Calculated properties

r2SCAN meta-GGA run on BeCuAgCl4 (space group I-4) finished: isotropic aggregate VS = 1.225 km/s, Debye temperature (elastic) = 145.9 K
r2SCAN meta-GGA run on InGaBi2 (space group C2/m) finished: average DOS within approximately ±0.2 eV of the Fermi level = 0.411 states/eV per atom
DFT-LDA run on Mg3Y3CuGe2 (space group P-62m), neutral H interstitial, 27-atom cell, from the pure elements (remark: doubtful: it includes the strain energy of another functional's geometry) finished: E_form = -0.50 eV
mBEEF run on Pd20Te7 (space group R-3) (remark: doubtful: it includes the strain energy of another functional's geometry) finished: formation energy = -0.39 eV/atom
r2SCAN meta-GGA run on Ca2Pt2SiGe (space group P21) finished: isotropic aggregate VS = 1.562 km/s, Debye temperature (elastic) = 188.4 K
rVV10 run on Cr2PdTe6 (space group P-31m) (remark: without LO-TO splitting) finished: maximum zone-center phonon frequency (no LO-TO splitting) = 217 cm^-1
r2SCAN+rVV10 run on LiMgCl2Br (space group P21/m) finished: calculated lowest direct band-gap energy E_dir = 5.812 eV
HSE06 hybrid DFT run on Y2CoZn (space group P4/mmm), (110) surface, 9.6 Å film (remark: doubtful: it includes the strain energy of another functional's geometry) finished: surface energy γ = 1.32 J/m²
TASK run on Cr2B (space group I4/mcm), O on the B site (OB), 25% O substitution finished: average DOS within approximately ±0.4 eV of the Fermi level = 0.792 states/eV per atom
r2SCAN+D3(BJ) run on Pd5Ag2Te (space group I4mm), neutral antisite Ag on the Pd sublattice (AgPd) (12-fold site), supercell size: 32 atoms finished: average DOS within approximately ±0.4 eV of the Fermi level = 0.409 states/eV per atom
r2SCAN meta-GGA run on ScCuZrSe4 (space group Imma), Cd on the Sc site (CdSc), on 1 of 4 sublattice sites finished: ΔE_sub = 4.13 eV
r2SCAN meta-GGA run on BaMnRhP2 (space group I-4m2) finished: single-crystal elastic constant C33 = 112.4 GPa, single-crystal elastic constant C44 = 41.25 GPa, νH = 0.263, aggregate compressional wave velocity VP = 5.123 km/s, isotropic aggregate VS = 2.905 km/s, Debye temperature (elastic) = 359.2 K
r2SCAN+rVV10 run on NiCu2Zn3 (space group P-3m1), neutral Zn-site vacancy (VZn) (next to 5 Cu and 3 Ni), 36-site supercell, all Δμ = 0 relative to the elemental phases (remark: doubtful) finished: E_form = 1.70 eV
r2SCAN meta-GGA run on Li3PS3O (space group Cm) finished: CBM effective mass = 0.77 m₀
HISS+SOC run on TaCr2 (space group Fd-3m), Mo on the Cr site (MoCr), on 1 of 16 sublattice sites finished: average DOS within approximately ±0.4 eV of the Fermi level = 0.531 states/eV per atom
DFT-LDA run on RhAs (space group Pnma) finished: calculated bandgap = 0.00 eV [measured: band gap 0 eV (B31, a metal, no gap)]
DFT (PBEsol) run on Pt2AgGa2 (space group P4/mbm), (101) surface, 10.5 Å thick film finished: average DOS within approximately ±0.2 eV of the Fermi level = 0.338 states/eV per atom
HSE06 hybrid DFT run on Sc6Sn2N (space group Fm-3m), (111) surface, 10.3 Å thick film finished: workfunction = 3.82 eV
HSE06 hybrid DFT run on AgAuPdSn (space group P3m1), (11-20) surface, 7.7 Å thick film finished: average DOS within approximately ±0.2 eV of the Fermi level = 0.292 states/eV per atom
DFT (PBEsol) run on Hf4TaMo3Ge4 (space group Pm) finished: calculated bandgap = 0.00 eV
HSE06 hybrid DFT run on SrCuO2 (space group Cmcm), (100) surface, 8.9 Å film finished: calculated bandgap = 0.00 eV [measured: bulk SrCuO2 (Cmcm): band gap 1.42 eV (single crystal, 300 K, polarized absorption)]
r2SCAN meta-GGA run on PtAs (space group P-3m1), neutral Pt-site vacancy (VPt), 36-atom host supercell, As-rich regime finished: E_form = 1.77 eV
r2SCAN meta-GGA run on InGa2AlP3N (space group Cm) finished: formation energy = -0.42 eV/atom
DFT (PBEsol) run on La2Rh4GaSn3 (space group P-4m2), neutral antisite Ga on the La sublattice (GaLa), supercell size: 30 atoms finished: average DOS within approximately ±0.4 eV of the Fermi level = 0.571 states/eV per atom